{"formula": "Sr2CoWO6", "sg": "P21/c", "xc": "PBE+U", "magnetic moment [μB per atom]": 0.30}
{"formula": "FePtPd3Ni3", "sg": "P-4m2", "case": "+0.75% shear strain between [001] and [100]", "xc": "DFT (PBE)", "magnetic moment [μB per atom]": 0.80}
{"formula": "scandium bismuth manganese oxide (ScBiMn₂O₆)", "sg": "R3, #146", "xc": "PBE+U", "magnetic moment [μB per atom]": 0.80}
{"formula": "vanadium tin selenide (VSnSe₄)", "case": "two-dimensional (2D) nanosheet", "xc": "DFT (PBEsol)", "magnetic moment [μB per atom]": 0.09}
{"formula": "copper indium aluminum oxide (CuIn₂Al₃O₈)", "sg": "Cm, #8", "case": "biaxially strained by +1.6% in the (001) plane, cell otherwise fixed", "xc": "DFT (PBE)", "magnetic moment [μB per atom]": 0.01}
{"formula": "intermetallic Co₃Fe", "sg": "R3̄m, #166", "xc": "revTPSS", "magnetic moment [μB per atom]": 1.87}
{"formula": "Na2Cr9O19", "sg": "C2/m", "xc": "PBE+U", "magnetic moment [μB per atom]": 0.60}
{"formula": "PbSb2O6-type NiSb₂O₆", "xc": "r2SCAN+rVV10", "magnetic moment [μB per atom]": 0.22}
{"formula": "intermetallic Ca₃GdAl₈", "sg": "R3m, #160", "xc": "PBE+U", "magnetic moment [μB per atom]": 0.00}
{"formula": "SrIrCoAs2", "sg": "P3221", "xc": "DFT (PBE)", "magnetic moment [μB per atom]": 0.00}
{"formula": "brucite-type H₂CoO₂", "xc": "rev-vdW-DF2", "magnetic moment [μB per atom]": 0.60}
{"formula": "manganese platinum antimonide (MnPtSb)", "sg": "P4/nmm, #129", "lab value": "MnPtSb (F-43m): saturation moment per atom 1.38 μB", "xc": "DFT (PBEsol)", "magnetic moment [μB per atom]": 1.24}